Ba2ZnF6 (I4/mmm, tetragonal) was studied in DFT-HSE06, where its calculated band gap equals 7.34 eV. Within r²SCANh, ordered Mg0.0625Hg0.5Zn0.4375O (C2/m, monoclinic) is found to have a calculated band gap of 2.13 eV. Within QSGW, SrLa2Sc2O7 (I4/mmm) is found to have a calculated band gap of 6.60 eV. Within r²SCANh, AgZn2BO4 (I-42m, tetragonal) is found to have a calculated band gap of 1.84 eV. InSe2 (C2/m, monoclinic) was studied in G0W0 with spin-orbit coupling, where its calculated band gap equals 1.02 eV. Within PBE0, SrMgHf7O16 (P1, triclinic) is found to have a calculated band gap of 6.34 eV. Within r²SCANh, ordered MgSe0.2S0.8 (I4/mmm, tetragonal) is found to have a calculated band gap of 3.80 eV. Within DFT-HSE06, Al4GeC4 (P63mc, hexagonal) is found to have a calculated band gap of 1.61 eV. Y8N7 (Fm-3m, cubic) was studied in DFT-r2SCAN, where its calculated band gap equals 0.00 eV. Within DFT-r2SCAN, Hf2NbTl (P4/mmm, tetragonal) is found to have a calculated band gap of 0.00 eV. Pb2TiO4 (Pnma) (start: r²SCAN) was studied in GW (G₀W₀@r²SCAN), where its calculated band gap equals 3.92 eV. Within DFT-HSE06, ilmenite-type lithium metaarsenate is found to have a calculated band gap of 5.85 eV. K8LiAg7Bi8Cl40 (C2, monoclinic) was studied in HSEsol, where its calculated band gap equals 3.61 eV. Al3SiCN3 (P3m1, trigonal) was studied in DFT-HSE06, where its calculated band gap equals 4.78 eV. Within DFT-HSE06, GdSiCl (P-3m1, trigonal) is found to have a calculated band gap of 0.00 eV. Within DFT-HSE06, NaAlTe2 (I4/mcm, tetragonal) is found to have a calculated band gap of 2.06 eV. Within HSE06+D3, ordered ZnSe0.2S0.8 (I-4m2, tetragonal) is found to have a calculated band gap of 3.14 eV. Within DFT-HSE06, Fe2(C2O4)(HPO4)2·2H2O (P-1) is found to have a calculated band gap of 4.18 eV. Li6V2O7 (C2/c) was studied in DFT-HSE06, where its calculated band gap equals 2.54 eV. CdIn4Sb4Se (R3m, rhombohedral) was studied in DFT-HSE06, where its calculated band gap equals 0.32 eV. CuInSeS (I212121, orthorhombic) was studied in DFT-r2SCAN, where its calculated band gap equals 0.19 eV. Experiment gives CuInSeS (alloy, I-42d) a band gap of 1.2 eV. Within DFT-PBEsol, Ti5N2 (C2/c, monoclinic) is found to have a calculated band gap of 0.00 eV. Ba3Sc2O5F2 (I4/mmm, tetragonal) was studied in DFT-HSE06, where its calculated band gap equals 5.47 eV. Within DFT-HSE06, tetragonal cadmium diphosphide is found to have a calculated band gap of 2.14 eV. As measured, CdP2 (P43212) has a band gap of 2.02 eV (single crystal, 293 K).